{"compound": "barium calcium palladium oxide (BaCa6Pd3O12)", "space_group": "No. 5", "method": "r2SCAN meta-GGA", "energy of formation [eV/atom]": -2.26}
{"compound": "NiPdO3", "space_group": "R-3", "method": "r2SCAN+U with the gap of HSE06, with independent particles", "film's extinction coefficient k at 248 nm": 2.13, "film's refractive index n at 248 nm": 2.26}
{"compound": "Ti8C3N2", "space_group": "No. 12", "method": "r2SCAN meta-GGA", "energy of formation [eV/atom]": -1.18}
{"compound": "GaB4N5", "space_group": "No. 119", "method": "r2SCAN meta-GGA", "volume [Å³/atom]": 6.8}
{"compound": "intermetallic AgAuZn2", "space_group": "No. 123", "method": "r2SCAN meta-GGA", "volume [Å³/atom]": 15.6, "measured": "AgAuZn2 (Fm-3m): volume = 15.60 Å³/atom (diffraction)"}
{"compound": "potassium barium copper oxide (KBaCuO3)", "space_group": "No. 61", "system": "(111) surface", "method": "r2SCAN+U", "surface energy [J/m2]": 0.42}
{"compound": "nickel vanadium oxide (NiVO3)", "space_group": "No. 2", "system": "double counting: following, bands: r2scan, kelvin: 600, wavelength: 633", "method": "r2SCAN+DMFT at 600 K with no U on the anions, paramagnetic, from the conductivity under 0.5 eV", "remark": "as a metal, which may be false", "plasma energy of the conductivity under 0.5 eV by DMFT [eV]": 1.56}
{"compound": "HfHo2O2N2", "space_group": "No. 55", "method": "r2SCAN meta-GGA", "energy of formation [eV/atom]": -2.81}
{"compound": "barium nickel telluride (BaNiTe2)", "space_group": "No. 63", "method": "r2SCAN meta-GGA", "shear modulus [GPa]": 15, "Young's modulus [GPa]": 38}
{"compound": "thulium zirconium oxide (Tm2ZrO5)", "space_group": "No. 12", "method": "r2SCAN0", "static permittivity": 10.7}
{"compound": "Li2B4O7", "space_group": "I41cd", "system": "(110) surface", "method": "r2SCAN meta-GGA", "surface energy [J/m2]": 1.30}
{"compound": "BaLaNb2O3N3", "space_group": "Pc", "system": "(210) surface", "method": "r2SCAN meta-GGA", "surface energy [J/m2]": 1.30}
{"compound": "monazite-type CeVO4", "space_group": "P21/c", "method": "r2SCAN+U", "shear modulus [GPa]": 43, "Young's modulus [GPa]": 113}
{"compound": "barium lanthanum manganese oxide (BaLa2MnO5)", "space_group": "No. 140", "method": "r2SCAN+U", "energy of formation [eV/atom]": -3.19}
{"compound": "cinnabar-type HgSe", "space_group": "P3221", "method": "r2SCAN+rVV10", "volume [Å³/atom]": 26.3, "measured": "HgSe (F-43m): volume = 27.98 Å³/atom (diffraction)"}
{"compound": "GeSiAs2", "space_group": "P63mc", "method": "r2SCAN+rVV10", "density [g/cm³]": 4.46, "cohesive energy [eV/atom]": 3.80}
{"compound": "iridium tantalum oxide (IrTaO4)", "space_group": "No. 109", "method": "r2SCANh", "calculated least direct gap [eV]": 2.22, "calculated band gap with spin-orbit coupling [eV]": 2.11, "density [g/cm³]": 10.73, "energy above competing phases [meV/atom]": 60}
{"compound": "intermetallic Ni2ZnAl", "space_group": "No. 225", "system": "spin-orbit: if heavy", "method": "r2SCAN meta-GGA", "resistivity at 300 K of a square wire 8 nm wide in r2SCAN, with any correction for spin-orbit coupling [μΩ cm]": 15.8}
{"compound": "cubic TaKO3", "system": "temperature: 300, grain: 20", "method": "Boltzmann equation in r2SCAN", "mean lattice thermal conductivity at 300 K by the Boltzmann equation in r2SCAN [W/(m K)]": 9.92, "lattice thermal conductivity in its worst direction at 300 K by the Boltzmann equation in r2SCAN [W/(m K)]": 9.92, "ratio of the best direction's lattice thermal conductivity to the worst's at 300 K by the Boltzmann equation in r2SCAN": 1.00, "mean width of the phonons, as a share of their frequency, at 300 K by the Boltzmann equation in r2SCAN [%]": 2.42, "share of the lattice thermal conductivity that is tunnelling between modes at 300 K by the Boltzmann equation in r2SCAN [%]": 6.67, "mean lattice thermal conductivity in r2SCAN at 300 K in grains of 20 nm [W/(m K)]": 7.4, "measured": "thermal conductivity = 13.1 W/(m K) (300 K)"}
{"compound": "Sb4B2O9", "space_group": "No. 4", "method": "HSE06, of the electrons alone, at long wavelengths", "refractive index": 1.618, "birefringence": 0.282}
{"compound": "Sc3P2S", "space_group": "No. 164", "system": "spin-orbit: if heavy", "method": "phonons alone in r2SCAN, at 300 K", "phonon-limited resistivity at 300 K [μΩ cm]": 14.94, "mean free path of electrons at 300 K in r2SCAN, with any correction for spin-orbit coupling [nm]": 14.5}
{"compound": "Sc3AsSe2", "space_group": "No. 15", "system": "(131) surface", "method": "r2SCAN meta-GGA", "work function [eV]": 3.09}
{"compound": "zirconium niobium carbide (ZrNbC2)", "space_group": "No. 164", "method": "r2SCAN meta-GGA", "bulk modulus [GPa]": 269}
{"compound": "LaCu2O4", "space_group": "Pmmm", "method": "r2SCAN+U", "net moment [μB/atom]": 0.00}
{"compound": "Si2CN4", "space_group": "No. 176", "method": "r2SCAN+rVV10", "volume [Å³/atom]": 11.2}
{"compound": "titanium gallium silicide (TiGaSi)", "space_group": "No. 63", "system": "spin-orbit: if heavy", "method": "phonons alone in r2SCAN, at 300 K", "phonon-limited resistivity at 300 K in r2SCAN, with any correction for spin-orbit coupling [μΩ cm]": 20.08, "mean free path of electrons at 300 K in r2SCAN, with any correction for spin-orbit coupling [nm]": 7.7}
{"compound": "β-ZrI2", "method": "r2SCAN meta-GGA", "density [g/cm³]": 5.61, "energy above competing phases [meV/atom]": -31, "cohesive energy [eV/atom]": 3.77}
{"compound": "Sc5MgRe4", "space_group": "P4/mmm", "method": "DFT (PBEsol)", "bulk modulus [GPa]": 92}
{"compound": "Mg6SeS5", "space_group": "No. 12", "system": "temperature: 300", "method": "Boltzmann equation in PET-MAD, on a structure that the potential relaxed and DFT didn't", "mean lattice thermal conductivity at 300 K by the Boltzmann equation in a learned potential [W/(m K)]": 5.68, "lattice thermal conductivity in its best direction at 300 K by the Boltzmann equation in a learned potential [W/(m K)]": 6.31, "lattice thermal conductivity in its worst direction at 300 K by the Boltzmann equation in a learned potential [W/(m K)]": 4.79, "ratio of the best direction's lattice thermal conductivity to the worst's at 300 K by the Boltzmann equation in a learned potential": 1.32, "mean lattice thermal conductivity with one isotope of each element at 300 K by the Boltzmann equation in a learned potential [W/(m K)]": 5.80, "mean width of the phonons, as a share of their frequency, at 300 K by the Boltzmann equation in a learned potential [%]": 1.73}
{"compound": "potassium indium thorium chloride (KInThCl6)", "space_group": "No. 174", "method": "r2SCAN+rVV10", "energy of formation [eV/atom]": -2.19}
{"compound": "Ba3Sc2Ir2O12", "space_group": "Pn-3m", "method": "r2SCAN meta-GGA", "shear modulus [GPa]": 93, "Young's modulus [GPa]": 232}
{"compound": "niobium germanide (Nb3Ge)", "space_group": "No. 86", "system": "(120) surface", "method": "r2SCAN meta-GGA", "surface energy [J/m2]": 2.19}